Simulation summary

crystal; space group; system; measured; method; remark; cell volume per atom [Å³ per atom]
Mg2Zn3S4Se; R3m; -; -; GGA-PBEsol; -; 21.2
TbAs; I4/mmm; -; TbAs (Fm-3m): volume = 24.69 Å³/atom (diffraction); SevenNet-l3i5 (machine-learned potential); -; 25.1
inverse perovskite Ba3PbO; -; under biaxial strain of -2.4% in the (001) plane; unstrained Ba3PbO (Pm-3m): volume = 32.54 Å³/atom (diffraction); RPBE; -; 34.3
Sn2AsBr; Amm2; under 1 GPa pressure; -; DFT-LDA; -; 24.9
FeCo3; Cmmm; -; -; MACE-MPA-0 (machine-learned potential); -; 11.2
Sn2Ge5Si5; P3m1; -; -; GFN1-xTB (tight binding); -; 24.5
CdZnSSe; P3m1; -; -; Stillinger-Weber (force field); -; 23.8
In3Sc2N5; R-3m; -; -; GGA-PBEsol; -; 12.2
CdHgSeTe; P3m1; -; -; Stillinger-Weber (force field); -; 30.7
Nb2CN; Pmm2; -; -; SevenNet-l3i5 (machine-learned potential); -; 11.5
BaSr2Co2O6; I4/mmm; -; -; PBE+U; -; 14.7
perovskite SrTaNO2; -; -; -; GGA-PBEsol; -; 12.8
H2ZrTeO6; R-3; under 16 GPa pressure; -; GGA-PBE; -; 8.8
MgScGaO4; R3m; under biaxial strain of +1.5% in the (0001) plane; -; GGA-PBEsol; -; 11.4
PtNiGe2; P21/m; -; -; PET-OMat-S (machine-learned potential); -; 15.3
Bi2Te3; C2/c; -; Bi2Te3 (R-3m): volume = 33.95 Å³/atom (diffraction); DFT-LDA; -; 33.1
VNb2GeSi5; I4mm; -; -; PW91; -; 14.6
Cs4Fe2S5; Cm; -; -; GGA-PBEsol; not the ground state; 37.3
TaPbSe2; P-6m2; uniaxially strained by -3% along [11-20]; unstrained TaPbSe2 (P-6m2): volume = 23.96 Å³/atom (diffraction); r²SCAN; -; 24.1
YInAlN3; I4mm; -; -; GGA-PBE; -; 12.4
Rb3Cl2Br; P-6m2; uniaxially strained by +1.2% along [0001]; -; GGA-PBE; -; 39.6
Mg14AgSb; P-6m2; uniaxially strained by -1% along [0001]; -; r²SCAN; -; 21.6
B2 NiAl; Pm-3m; under 4 GPa pressure; NiAl (Pm-3m) at ambient pressure: volume = 11.96 Å³/atom (diffraction); GGA-PBEsol; -; 11.5
AgAu3O2; R-3m; under biaxial strain of +1.5% in the (0001) plane; -; GGA-PBEsol; -; 17.4